Simulation summary

phonons alone in r2SCAN, at 300 K gives tetragonal Sr-Pd-Cu-Zn compound SrPd4Cu5Zn4 (space group I4/mcm, No. 140) an electron mean free path λ at 300 K (r2SCAN) of 16.9 nm.

r²SCAN predicts that ScAlTeO6 (space group P321) has a heat of formation of -2.51 eV per atom.

r²SCAN gives monoclinic Ag (space group C2/m, No. 12) a volume per atom of 17.5 Å3/atom. In experiments on Ag (Fm-3m), the volume is 16.87 Å³/atom (diffraction).

r²SCAN gives cubic Ca3 In2 O12 Si3 (space group Ia-3d, No. 230) a bulk modulus B_0 of 143 GPa.

r²SCAN predicts that cubic K1 O6 Si2 Sr1 (space group Fm-3m, No. 225) has a bulk modulus B_0 of 217 GPa.

HSE predicts that rhombohedral B2 Ba1 O6 Sn1 (space group R-3, No. 148) has a lattice thermal conductivity (LTC) along the highest-LTC direction, HSE06-BTE, 300 K of 5.53 W/(m K).

r2SCAN+U predicts that tetragonal BaCu2O2 (barium copper oxide) (space group I41/amd, No. 141) has a bulk modulus B_0 of 76 GPa.

r²SCAN gives monoclinic CaLa2C6 (calcium lanthanum carbide) (space group P21/c, No. 14) a modulus of elasticity in shear of 39 GPa and a Young's modulus E of 102 GPa.